Calculations on PTe₃Zn (space group C2/m, #12) with HSE06 yield a calculated band gap of 0.81 eV.

With LDA, we obtain for a (0001)-oriented hexagonal close-packed nickel surface (film thickness 22.1 Å) a calculated band gap of 0.00 eV. In the lab, bulk Ni (Fm-3m) shows a band gap of 0 eV (a metal, no gap).